LuGaAl2Se6 (space group R3m); HSE06; calculated smallest direct gap: 1.399 eV
hexagonal CsSe<sub>4</sub>TlY<sub>2</sub> (space group P-6m2), -0.5% uniaxial strain along [0001]; PBEsol; calculated smallest direct gap: 2.197 eV
tetragonal As<sub>2</sub>Mg<sub>2</sub>Sr (space group I4/mmm); sX-LDA; calculated smallest direct gap: 1.474 eV
orthorhombic ordered Mg<sub>0.25</sub>Cd<sub>0.75</sub>Te (space group Amm2); PBEsol; calculated smallest direct gap: 0.983 eV
trigonal CdNa<sub>2</sub>STe (space group P3m1), +3.38% shear strain between [1-100] and [0001]; HSE06; calculated smallest direct gap: 2.161 eV; energy relative to the unstrained cell: 1.237 meV/atom; shear stress: 0.445 GPa
tetragonal P<sub>2</sub>Zn, +1% biaxial strain in the (001) plane; HISS; calculated smallest direct gap: 2.497 eV; vs experimental value: unstrained P2Zn (P43212): smallest direct gap = 2.46 eV (at an unstated temperature)
trigonal HgPbS<sub>2</sub> (space group P-3m1); r2SCAN (remark: doubtful: the gap is so narrow that the bands may be crossed or inverted); calculated smallest direct gap: 1.048 eV
K2ZnCl4 (space group I4/mmm); BEEF-vdW; calculated smallest direct gap: 3.424 eV
LuNbS4 (lutetium niobium sulfide) (space group C2/c); HSE06; calculated smallest direct gap: 1.149 eV
In2Ga2AlP5 (space group Imm2); HISS; calculated smallest direct gap: 2.293 eV
monoclinic CdSe<sub>3</sub>TeZn<sub>3</sub> (space group Pm); HSE06; calculated smallest direct gap: 1.724 eV
orthorhombic ordered Sn<sub>0.125</sub>Ge<sub>0.25</sub>Si<sub>0.625</sub> (space group Pmm2); HSE06; calculated smallest direct gap: 0.986 eV